First-principles data

| formula | symmetry | system | theory | result | expt. |
|---|---|---|---|---|---|
| langasite-type La<sub>3</sub>Ga<sub>5</sub>ZrO<sub>14</sub> | - | - | r²SCAN | high-frequency dielectric constant ε<sub>∞</sub> 3.86; n 1.97; birefringence δ 0.027; below-gap reflectance 0.106; electronic polarizability 36.0 Å³ per formula unit; highest polar longitudinal optical phonon frequency 747 cm⁻¹ | - |
| La<sub>3</sub>Y<sub>13</sub>O<sub>24</sub> | C2 | 300 K | r²SCAN | 50% quantile of the κ<sub>L</sub>-weighted phonon frequency distribution 54 cm⁻¹; 90% quantile of the κ<sub>L</sub>-weighted phonon frequency distribution 108 cm⁻¹ | - |
| Ni<sub>8</sub>Ge<sub>2</sub>B<sub>3</sub> | Pmmn | - | GGA-PBEsol | Drude plasma frequency 2.8 eV; root mean square electron velocity on the Fermi surface 0.35 ×10⁶ m/s; DOS at E<sub>F</sub> summed over both spin channels 0.24 per eV per atom; electron–phonon coupling constant λ 0.16; electron–phonon transport coupling constant λ<sub>tr</sub> 0.17; median phonon energy weighted by α_tr²F(ω)/ω 20 meV | - |
| C4H5ON2I | P-1 | electrons | r2SCAN with spin–orbit coupling | Seebeck coefficient S at room temperature and doping concentration 1e+18 cm⁻³ -663 uV/K; Seebeck coefficient S at room temperature and doping concentration 1e+19 cm⁻³ -465 uV/K; Seebeck coefficient S at room temperature and doping concentration 1e+20 cm⁻³ -270 uV/K; Seebeck coefficient S at room temperature and doping concentration 1e+21 cm⁻³ -90 uV/K | - |
| BaTiN₂ | #129 | mobile electrons | HSE06 with spin–orbit coupling | Seebeck coefficient S at T = 900 K and doping concentration 1e+18 cm⁻³ -559 uV/K; Seebeck coefficient S at T = 900 K and doping concentration 1e+19 cm⁻³ -361 uV/K; Seebeck coefficient S at T = 900 K and doping concentration 1e+20 cm⁻³ -165 uV/K | - |
| SrFeRhO6 | P312 | - | r2SCAN+U and HSE06 | position of the strongest infrared absorption band 490 cm⁻¹; band strength A of the most intense IR absorption 5976 km/mol; total integrated IR intensity 9602 km/mol; highest polar longitudinal optical phonon frequency 668 cm⁻¹ | - |
| CdCl2-type CoCl<sub>2</sub> | - | - | r2SCAN+U+rVV10 | volume per atom 21 Å³/atom | volume 21.09 Å³/atom (diffraction) |
| SrInAsO | P63mc | at 600 K | r²SCAN | cubic anharmonic force as a percentage of the harmonic force at classical thermal displacements 29; percent 4-phonon contribution to τ⁻¹ of heat-carrying phonons 18; percentage of κ<sub>lat</sub> carried by phonon coherences 4 | - |